Calculated properties

[HSE06@PBE] boron nitride in Fmm2, No. 42, nanosheet, 1 layer: calculated smallest direct gap = 6.126 eV [measured: BN (hexagonal (h-BN), P63/mmc): smallest direct gap = 6.4 eV (film, 300 K, photocurrent spectroscopy)]
[HSE06@PBE] orthorhombic barium chloride in Pnma, No. 62, (001) surface, 14.0 Å film: calculated smallest direct gap = 6.451 eV
[r2SCAN0+D4] ordered K0.4Na0.6Cl in I4/mmm, No. 139: calculated smallest direct gap = 7.447 eV
[HSE06 hybrid DFT] silicon disulfide, film with its surfaces parallel to the (110) planes, about 14 Å thick, with O for the outermost S: calculated smallest direct gap = 4.338 eV
[PBE0@PBE] Ca2PbF6 in P-3m1, (10-10) surface, 10.4 Å film: calculated smallest direct gap = 6.921 eV
[DFT (PBE)] hexagonal La2O3 in P-3m1: calculated smallest direct gap = 3.962 eV [measured: La2O3 (C-form, Ia-3): optical gap = 5.6 eV (film, onset of strong absorption, UV absorption edge)]
[HSE06@PBE] In3GaSe3S in Pm, No. 6, nanosheet, 1 layer: calculated smallest direct gap = 2.480 eV
[DFT (PBE)] zirconium silicate in F-43m, No. 216: calculated smallest direct gap = 4.894 eV
[HSE06@PBE] ordered Ga0.25Al0.75N in Cm, No. 8, (010) surface, 4.7 Å film: calculated smallest direct gap = 3.069 eV [measured: Ga0.25Al0.75N (alloy, wurtzite, P63mc): band gap = 5.25 eV (film, 300 K, deep-UV photoluminescence)]
[HSE06@PBE] Ga3P2As in P3m1, (11-20) surface, 7.8 Å film: calculated smallest direct gap = 2.231 eV
[revPBE+D3(BJ)] chalcopyrite magnesium silicon arsenide, (110) surface, 6.3 Å film: calculated smallest direct gap = 0.425 eV [measured: bulk MgSiAs2 (I-42d): band gap = 1.83 eV]
[DFT (PBE)] Sc2O3 in R3m, (11-20) surface, 10.2 Å film: calculated smallest direct gap = 3.734 eV [measured: bulk Sc2O3 (bixbyite, Ia-3): band gap = 6.3 eV]
[DFT (PBE)] TiNiSi in F-43m, No. 216: calculated smallest direct gap = 1.308 eV
[DFT (PBEsol)] In2GaAsSb2 in P3m1, (11-20) surface, 6.6 Å film (remark: doubtful: the gap is so narrow that the bands may be crossed or inverted): calculated smallest direct gap = 0.473 eV
[HSE06@PBE] β-GaAlO3 in C2/m, (100) surface, 11.9 Å film: calculated smallest direct gap = 4.861 eV [measured: GaAlO3 (alloy, R-3c): band gap = 6.45 eV (film, XPS energy-loss onset)]
[DFT-LDA] Li4AuCuSb2 in R3m, (11-20) surface, 9.0 Å film: calculated smallest direct gap = 0.190 eV